Computed values

Formula & Symmetry & System & Functional & Remark & Result & experiment \\
\hline
RbNaZrF$_6$ & P312, No. 149 & - & PBEsol & - & average volume per atom 19.2 A^3/atom & - \\
O & Cmme, No. 67 & - & HSE06+D3 & without LO-TO splitting & maximum zone-center phonon frequency (no LO-TO splitting) 1720 cm^-1 & - \\
Ca$_2$AuBi & Fm-3m, No. 225 & (001) biaxial strain, ε = -1.5% & r2SCAN & - & theoretical minimum direct band gap 0.193 eV & - \\
Al4S4IClBr2 & P1 & - & PET-OMat-S+D3(BJ) (machine-learned potential) & - & average volume per atom 26.4 A^3/atom & - \\
ordered Zn$_2$AsI$_{0.5}$Br$_{0.5}$ & I-4, No. 82 & - & PBEsol & - & minimum optical phonon frequency ω$_{min}$ at the Γ point (imaginary modes negative) 38.15 cm^-1 & - \\
SrBi$_2$O$_4$ & C2/m, No. 12 & uniaxially strained by -2% along [001] & r2SCAN+D3(BJ) & - & average volume per atom 17.7 A^3/atom & - \\
ZnSc2Hf & P4/mmm & on the lattice of MgSc2Hf & r2SCAN+SOC & - & N(E) within ~0.2 eV of E$_F$ 1.012 states/eV per atom; average v$_F$ 2.468 10⁵ m/s & - \\
YTa$_2$Ge$_2$ & I4/mmm, No. 139 & - & PBEsol & - & average volume per atom 19.0 A^3/atom & - \\
zinc-blende BeO & - & at p = 8 GPa & PET-OMat-S+D3(BJ) (machine-learned potential) & - & average volume per atom 6.7 A^3/atom & BeO (P63mc) at ambient pressure: volume = 6.90 Å³/atom (diffraction) \\
ZrSHCl & R3m, No. 160 & uniaxially strained by +1.2% along [1-100] & r2SCAN+D3(BJ) & - & average volume per atom 17.0 A^3/atom & - \\
GaAl2N3 & I-4m2 & -3% biaxial strain in the (001) plane, other dimensions held & PET-OMat-S+D3(BJ) (machine-learned potential) & - & strain energy per atom 27.88 meV/atom; average of the two in-plane principal stresses (tension taken as positive) -14.71 GPa & - \\
B2 TiCo & Pm-3m & - & AM05 & doubtful: the run may have ended in a false, metastable or unconverged electronic or spin state & net magnetic moment μ 0.00 μB per atom & - \\
Ru$_3$Al$_5$ & Amm2, No. 38 & at the lattice parameters of Ag$_3$Al$_5$ & HISS & - & theoretical electronic band gap 0.00 eV & - \\
ordered Mg$_{0.5}$Zn$_{0.5}$S$_{0.25}$Te$_{0.5}$Se$_{0.25}$ & Pm, No. 6 & at the lattice parameters of Cd$_2$Zn$_2$STe$_2$Se & PET-OMAD-S (machine-learned potential) & - & minimum optical phonon frequency ω$_{min}$ at the Γ point (imaginary modes negative) 40.05 cm^-1 & - \\
Ag2LuBiTe4 & P2/m & - & PBEsol & - & E$_f$ -0.43 eV/atom & - \\
Be$_4$CdTe$_5$ & I-4m2, No. 119 & uniaxially strained by +0.8% along [001] & HSE06 & without LO-TO splitting & maximum zone-center phonon frequency (no LO-TO splitting) 522 cm^-1 & - \\